crystal	space group	system	theory	remark	result	experiment
Ca2Cl3F	Pmn21, orthorhombic	-	DFT (PBEsol)	-	formation energy -2.79 eV/atom	-
Sc4As3S	Cmmm	-	DFT-LDA	-	density of states within about 0.2 eV of the Fermi level 0.229 states/eV per atom	-
barium	Im-3m, cubic	-	OFR2	-	volume 61.7 Å³/atom	volume 62.50 Å³/atom (5 K, diffraction)
WVZrSnS8	P-1, triclinic	-	DFT (PBEsol)	-	bulk modulus 38 GPa	-
BaCd3S4	P4/mmm	at 2 GPa	r2SCAN meta-GGA	-	volume 23.2 Å³/atom	-
InGa4N5	R3m	-	DFT (PBEsol)	-	transverse speed of sound in a polycrystal 3.732 km/s; elastic Debye temperature 538.5 K	-
sphalerite (zinc sulfide)	-	-	WC	-	volume 19.7 Å³/atom	volume 19.78 Å³/atom (diffraction)
CdNbPd2	P4/mmm, tetragonal	-	SevenNet-0 (machine-learned potential)	-	volume 17.2 Å³/atom	-
rock-salt CaO	Fm-3m	+1.6% biaxial strain in the (111) plane	HSE06+BSE	-	binding energy of the lowest direct exciton 0.494 eV; energy of the lowest bright exciton 5.092 eV; refractive index at 589 nm with excitons 2.044	unstrained CaO (cubic, Fm-3m): refractive index 1.83 (at 589 nm, light microscopy)
In3AlP2Sb2	P3m1, trigonal	-	DFT (PBEsol)	-	theoretical band gap 0.00 eV	-
AuAg2Zn	P4/mmm, tetragonal	-	DFT (PBEsol)	-	elastic Debye temperature 217.2 K	-
Sn3SSe3Te2	P3m1, trigonal	-	rVV10	-	volume 28.4 Å³/atom	-
hcp aluminum	-	-	vdW-DF3-opt1	-	volume 16.5 Å³/atom	Al (Fm-3m): volume 16.60 Å³/atom (diffraction)
In4S4TeSe	Imm2, orthorhombic	-	HSE06 hybrid DFT	-	theoretical smallest direct gap 2.497 eV	-
LaIrZn	P-6m2	+1.6% uniaxial strain along [1-100]	PET-MAD-S 1.6 (machine-learned potential)	without LO-TO splitting	highest zone-center phonon 205 cm-1	-
PtFe2Pd	P4/mmm, tetragonal	-	r2SCAN meta-GGA	-	magnetic moment 1.77 μB/atom	-